First-principles data

At the optB88-vdW level, the neutral hydrogen interstitial (H_i) in Sc6In2N (Fm-3m) (36-atom cell, μi = μi(pure element)) (remark: doubtful: it includes the strain energy of another functional's geometry) shows a defect formation enthalpy ΔHf of -0.8 eV.
According to r2SCAN, the (100) surface of LaRh2P2 (I4/mmm) (6.2 Å thick film) has a density of states within about 0.2 eV of the Fermi energy of 0.743 states/eV per atom.
At the HISS level, tantalum replacing molybdenum (Ta_Mo) (site 3 of 3) in Nb6Mo5Ge (C2/m) (substituted fraction x = 1/10) shows a density of states within about 0.4 eV of the Fermi energy of 0.493 states/eV per atom.
At the HSE06 level, the (100) surface of MgNb2Ir2 (P4/mbm) (3.8 Å thick film) shows a calculated energy band gap of 0.0 eV.
According to HSE06, the neutral lithium interstitial (Li_i) in ordered Sn0.5Si1.5GeC (Fmm2) (32-atom supercell) (remark: doubtful: the cells may differ in a second way, such as a distortion that only some of them made, so their differences needn't come from the stated change) has a density of states within about 0.4 eV of the Fermi energy of 0.194 states/eV per atom.
According to LDA, W substituting for Mo in MgMo2Si2 (P4/mbm) (1 in 12) has a density of states within about 0.4 eV of the Fermi energy of 0.262 states/eV per atom.
When Mg0.4Cd0.6Te (alloy, F-43m) is measured, the band gap is 2.35 eV (film, 5 K). According to HSE06, ordered Mg0.4Cd0.6Te (Imm2) has a calculated energy band gap of 2.1 eV.
According to rev-vdW-DF2, a neutral barium monovacancy (V_Ba) (next to 10 Ba and 2 Ca) in ordered Ba0.875Ca0.125 (Fm-3m) (Ba-rich environment, 32 atoms per supercell) has a defect formation enthalpy ΔHf of 1.1 eV.
At the PBEsol+D3 level, the (100) surface of ordered Mg0.2Hg0.4Zn0.4Te (I-4m2) (8.9 Å thick film) shows a calculated energy band gap of 1.3 eV.
According to rMS-RPBEl, Co substituting for Rh in Ti5Rh3 (Im-3m) (1 in 12) has a density of states within about 0.4 eV of the Fermi energy of 1.081 states/eV per atom.
According to PET-MAD-S 1.6 (machine-learned potential), rhenium replacing silicon (Re_Si) in Cr3Si-type trimolybdenum silicide (substituted fraction x = 1/8) has an energy of substitution of 1.6 eV.
At the r2SCAN level, a (001) slab of ordered Ba0.5Sr0.5 (≈10 Å thick, Ba → Cs substitution at the outermost Ba sites) shows a density of states within about 0.2 eV of the Fermi energy of 1.279 states/eV per atom.
According to HSE06, the (100) surface of Pd3In2As (Cmc21) (17.4 Å thick film) has a calculated energy band gap of 0.0 eV.
According to vdW-DF-cx, a neutral scandium monovacancy (V_Sc) (site 3 of 3) in ScSbSeTe2 (P1) (30-atom cell, μi = μi(pure element)) (remark: doubtful: it includes the strain energy of another functional's geometry) has a defect formation enthalpy ΔHf of 4.7 eV.
At the HSE06 level, MgCdHg3Te5 (Imm2) shows a calculated minimum direct band gap of 0.775 eV.
At the r2SCAN0 level, La2NbO5 (I4/m) shows a calculated largest eigenvalue gap in the neighborhood of the Fermi level of 3.627 eV and a calculated occupied-unoccupied gap of 3.627 eV.
At the PBEsol+D3 level, a neutral lithium monovacancy (V_Li) in argyrodite Li6PO5Cl (52-atom supercell) shows a total spin moment per cell of 1 μB and a maximum local spin moment of 0.703 μB.
Measurements on PdSn4 (Ccce) find a formation enthalpy of -135 kJ/mol. According to PET-OMAD-S (machine-learned potential), PdSn4 (P4/nbm) has a ΔHf of -0.3 eV atom⁻¹.
According to PBEsol, the (11-20) surface of Sr2AsCl (R-3m) (6.7 Å thick film) has an E_surf of 0.8 J/m2.
According to TASK, Ag2HgBr4 (I-42m) has a directional harmonic mean hole mass ⟨1/mh*⟩⁻¹ of 1.003 m0.
At the r2SCAN+SOC level, Ba2PtSi (R3m) shows a density of states within about 0.4 eV of the Fermi energy of 0.738 states/eV per atom.
At the HSE06 level, double perovskite cesium sodium yttrium chloride shows a calculated largest eigenvalue gap in the neighborhood of the Fermi level of 6.571 eV and a calculated occupied-unoccupied gap of 6.571 eV.
According to r2SCAN, the (100) surface of CdHg4Se2Te3 (I-4m2) (6.8 Å film) has a mean nearest-neighbor separation of 2.708 angstrom, an extent of the slab's atomic coordinates along the surface normal of 5.129 angstrom and a minimum nearest-neighbour distance of 2.631 angstrom.
In the lab, undoped Pb3O4 (P42/mbc) shows a band gap of 2.1 eV (powder, optical). At the LDA level, germanium replacing lead (Ge_Pb) (site 2 of 2) in red lead (Pb3O4) (Pbam) (substituted fraction x = 1/12) shows a calculated largest eigenvalue gap in the neighborhood of the Fermi level of 0.889 eV and a calculated occupied-unoccupied gap of 0.889 eV.